Simulation summary

compound & space group & system & measured & functional & remark & result \\
\hline
sodium metabismuthate & R$\bar{3}$c, #167 & - & - & r2SCAN meta-GGA & - & formation energy from the elements -1.22 eV per atom \\
ZrTa$_{2}$C$_{3}$ & P2$_{1}$/m, #11 & +0.5% uniaxial strain along [001] & - & SevenNet-0 (machine-learned potential) & - & volume 11.8 A^3/atom \\
hexagonal GST225 & P$\bar{3}$m1, #164 & -2% biaxial strain in the (0001) plane & - & rev-vdW-DF2 & - & relative change in the (0001) interplanar spacing 2.021 % \\
Gd$_{2}$OsC$_{4}$ & Ibam, #72 & - & - & PBE+U & - & magnetic moment per atom 2.01 Bohr magnetons per atom \\
LaGaGe & I4$_{1}$md, #109 & - & - & r²SCAN+SOC & - & density of states N(E) averaged over approximately E$_{F}$ ± 0.2 eV 0.318 states/eV per atom \\
Ru$_{2}$Pd$_{2}$GeSi$_{3}$ & Pm, #6 & - & - & PET-OMat-S (machine-learned potential) & - & compression modulus 158 GPa \\
wurtzite zinc telluride & - & - & ZnTe (zinc blende, F-43m): highest zone-centre phonon = 177 cm⁻¹ (single crystal, 300 K, off-resonance Raman) & RPBE+U & without LO-TO splitting & maximum zone-center phonon frequency (no LO-TO splitting) 161 cm^-1 \\
BaHg & Pm$\bar{3}$m, #221 & +2% biaxial strain in the (001) plane & - & r2SCAN meta-GGA & doubtful & total energy per atom referenced to zero strain 4.501 meV/atom \\
CdZnS$_{2}$ & P3m1, #156 & -1% uniaxial strain along [0001] & - & DFT (PBEsol) & - & theoretical lowest direct bandgap 1.267 eV \\
Li$_{7}$TaO$_{6}$ & R3, #146 & +1.5% biaxial strain in the (0001) plane & - & DFT (PBEsol) & doubtful: the differences between the cells may be largely numerical noise or rounding & harmonic mean of the directional hole effective masses 1.166 mₑ \\
MgAl2SnO6 & R32 & - & - & MACE-MPA-0+D3(BJ) (machine-learned potential) & - & minimum optical phonon frequency ω$_{min}$ at the Γ point (imaginary modes negative) -222.3 cm^-1 \\
Ir$_{2}$GaSb & P$\bar{6}$m2, #187 & - & - & SCAN & - & density of states N(E) averaged over approximately E$_{F}$ ± 0.2 eV 0.375 states/eV per atom; avg. Fermi velocity v$_{F}$ 7.774 10⁵ m/s \\
Hf$_{4}$CN$_{2}$ & Cmme, #67 & at 5 GPa & - & r2SCAN meta-GGA & - & volume 13.2 A^3/atom \\
In2GaN3 & Cm & +1.2% uniaxial strain along [001] & - & PET-MAD-S 1.6+D3(BJ) (machine-learned potential) & - & volume 14.0 A^3/atom \\
LaPd2Ge2 & I4/mmm & on the lattice of CaPd2Ge2 & - & DFT (PBEsol) & - & ρ$_{0λ}$ along c 8.422 10⁻¹⁶ Ω m² \\
PbSn$_{4}$S$_{5}$ & I4/mmm, #139 & +1.5% biaxial strain in the (001) plane, other dimensions held & - & DFT (PBEsol) & - & total energy per atom referenced to zero strain 5.190 meV/atom; half-trace of the in-plane stress tensor (compression negative) 2.276 GPa \\
TiMoS$_{4}$ & P$\bar{6}$m2, #187 & - & - & DFT-LDA & doubtful: it includes the strain energy of another functional's geometry & formation energy from the elements -1.20 eV per atom \\
CsRbSr$_{2}$I$_{6}$ & P4/mmm, #123 & - & - & HSE06@PBE & - & theoretical lowest direct bandgap 4.654 eV \\
RbOs2S6 & Fd-3m & - & - & DFT (PBEsol) & - & volume 23.5 A^3/atom \\
PbZnTe$_{2}$ & P$\bar{6}$m2, #187 & at 1 GPa & - & PBE+D3(BJ)+U & doubtful: the gap is so narrow that the bands may be crossed or inverted & theoretical lowest direct bandgap 0.482 eV \\
h-boron nitride & P6$_{3}$/mmc, #194 & started as P63/mmc & bulk modulus = 36.7 GPa (h-BN) & rev-vdW-DF2 & - & compression modulus 139 GPa \\
In$_{2}$GaAlO$_{6}$ & R3, #146 & at 2 GPa & - & DFT (PBEsol) & - & harmonic mean of the directional hole effective masses 1.924 mₑ \\
Mo3ReS8 & Pmm2 & +1% [001] uniaxial strain, lateral dimensions fixed & - & PBE+D3(BJ) & doubtful: a control may not isolate what it is meant to, or may not be quite as described & nearest-neighbor distance averaged over all atoms 2.393 Å; shortest Mo–neighbor distance in the first coordination shell 2.397 Å; maximum first-shell bond length around molybdenum 2.447 Å \\
InAlO$_{3}$ & Pm$\bar{3}$m, #221 & - & - & r²SCAN+rVV10 & - & volume 9.8 A^3/atom \\